Simulation summary

Compound  Symmetry  measured  Functional  Remark  Result
Mo  Im-3m  C44 = 110 GPa (bcc), Poisson's ratio = 0.31 (polycrystal, 295 K), longitudinal speed of sound = 6250 m/s (bcc), transverse speed of sound = 3350 m/s (bcc), Debye temperature = 470 K (calorimetric, limit at 0 K)  DFT (PBEsol)  -  C44 106.1 GPa; Poisson's ratio (Voigt–Reuss–Hill average) 0.305; longitudinal wave velocity of the polycrystalline aggregate 6.558 km s⁻¹; polycrystalline shear wave velocity 3.471 km s⁻¹; Debye temperature ΘD from the average sound velocity 465.2 K
Mn6In2CN  P4/mmm  -  PET-OMat-S (machine-learned potential)  -  C44 43.38 GPa
Bi6TeSe5  P3m1, No. 156  -  PET-OMAD-S+D3(BJ) (machine-learned potential)  -  C44 37.83 GPa; Poisson's ratio (Voigt–Reuss–Hill average) 0.321
Cd7S5Se2  I-4m2, No. 119  -  PET-OMAD-S (machine-learned potential)  -  C44 22.75 GPa; Poisson's ratio (Voigt–Reuss–Hill average) 0.375; longitudinal wave velocity of the polycrystalline aggregate 3.913 km s⁻¹; polycrystalline shear wave velocity 1.750 km s⁻¹; Debye temperature ΘD from the average sound velocity 199.3 K
Mg3S2Te  P3m1, No. 156  -  SevenNet-0 (machine-learned potential)  -  C44 14.40 GPa; Poisson's ratio (Voigt–Reuss–Hill average) 0.328; longitudinal wave velocity of the polycrystalline aggregate 4.848 km s⁻¹; polycrystalline shear wave velocity 2.452 km s⁻¹; Debye temperature ΘD from the average sound velocity 274.4 K
fcc Cu  -  C44 = 75.4 GPa (single crystal, 298 K, adiabatic), Poisson's ratio = 0.35 (fcc, 293 K), longitudinal speed of sound = 5010 m/s (298 K, rolled), transverse speed of sound = 2270 m/s (298 K, rolled), Debye temperature = 343 K (compiled low-temperature limit)  r2SCAN meta-GGA  -  C44 92.40 GPa; Poisson's ratio (Voigt–Reuss–Hill average) 0.342; longitudinal wave velocity of the polycrystalline aggregate 5.114 km s⁻¹; polycrystalline shear wave velocity 2.508 km s⁻¹; Debye temperature ΘD from the average sound velocity 372.2 K
CoNi2Al  R3m, No. 160  -  EAM (force field)  doubtful: it relaxed to a cell whose proportions differ from the given one's by over 8%  C44 35.87 GPa; Poisson's ratio (Voigt–Reuss–Hill average) 0.328; longitudinal wave velocity of the polycrystalline aggregate 5.045 km s⁻¹; polycrystalline shear wave velocity 2.550 km s⁻¹; Debye temperature ΘD from the average sound velocity 370.9 K
bcc W  -  C44 = 160.72 GPa (bcc, single crystal, 300 K), Poisson's ratio = 0.278 (treated as isotropic solid), longitudinal speed of sound = 5.41 km/s (bulk (plate) velocity, drawn), transverse speed of sound = 2.88 km/s, Debye temperature = 400 K (low-temperature value)  rSCAN  -  C44 143.9 GPa; Poisson's ratio (Voigt–Reuss–Hill average) 0.296; longitudinal wave velocity of the polycrystalline aggregate 5.265 km s⁻¹; polycrystalline shear wave velocity 2.835 km s⁻¹; Debye temperature ΘD from the average sound velocity 376.4 K
Ti5CN4  I4/m, No. 87  Ti5CN4 (alloy, Fm-3m): Poisson's ratio = 0.212 (298 K, sound velocity)  MACE-MPA-0 (machine-learned potential)  -  C44 179.3 GPa; Poisson's ratio (Voigt–Reuss–Hill average) 0.210; longitudinal wave velocity of the polycrystalline aggregate 10.03 km s⁻¹; polycrystalline shear wave velocity 6.073 km s⁻¹; Debye temperature ΘD from the average sound velocity 940.4 K
TiCo2Al  P4/mmm  -  MACE-MPA-0 (machine-learned potential)  -  C44 101.9 GPa; Poisson's ratio (Voigt–Reuss–Hill average) 0.306; longitudinal wave velocity of the polycrystalline aggregate 6.638 km s⁻¹; polycrystalline shear wave velocity 3.509 km s⁻¹; Debye temperature ΘD from the average sound velocity 505.7 K
SnSi2  I-4m2, No. 119  -  MACE-MPA-0 (machine-learned potential)  -  C44 35.15 GPa; Poisson's ratio (Voigt–Reuss–Hill average) 0.317; calculated Vickers hardness (empirical relation) 4.470 GPa; longitudinal wave velocity of the polycrystalline aggregate 5.348 km s⁻¹; polycrystalline shear wave velocity 2.767 km s⁻¹; Debye temperature ΘD from the average sound velocity 315.2 K
Co6TiSiGe5  P6mm  -  MACE-MPA-0 (machine-learned potential)  -  C44 79.67 GPa; Poisson's ratio (Voigt–Reuss–Hill average) 0.293; longitudinal wave velocity of the polycrystalline aggregate 6.316 km s⁻¹; polycrystalline shear wave velocity 3.414 km s⁻¹; Debye temperature ΘD from the average sound velocity 483.3 K
AuAlS2  P6_3/mmc, No. 194  -  SevenNet-0 (machine-learned potential)  -  C44 9.84 GPa; Poisson's ratio (Voigt–Reuss–Hill average) 0.315; longitudinal wave velocity of the polycrystalline aggregate 3.960 km s⁻¹; polycrystalline shear wave velocity 2.057 km s⁻¹; Debye temperature ΘD from the average sound velocity 252.0 K
SrSi2  P-3m1, No. 164  SrSi2 (P4332): Debye temperature = 380 K (polycrystal, from elastic constants, quoted from Hashimoto et al.)  MACE-MPA-0 (machine-learned potential)  -  C44 48.39 GPa; Poisson's ratio (Voigt–Reuss–Hill average) 0.268; longitudinal wave velocity of the polycrystalline aggregate 5.759 km s⁻¹; polycrystalline shear wave velocity 3.243 km s⁻¹; Debye temperature ΘD from the average sound velocity 376.0 K
PbSi7  I-42m, No. 121  -  GFN1-xTB (tight binding)  -  C44 46.32 GPa; Poisson's ratio (Voigt–Reuss–Hill average) 0.288; longitudinal wave velocity of the polycrystalline aggregate 5.928 km s⁻¹; polycrystalline shear wave velocity 3.233 km s⁻¹; Debye temperature ΘD from the average sound velocity 372.5 K
MgSnN2  R3m, No. 160  -  DFT (PBE)  -  C44 44.85 GPa; Poisson's ratio (Voigt–Reuss–Hill average) 0.294; longitudinal wave velocity of the polycrystalline aggregate 6.160 km s⁻¹; polycrystalline shear wave velocity 3.327 km s⁻¹; Debye temperature ΘD from the average sound velocity 453.7 K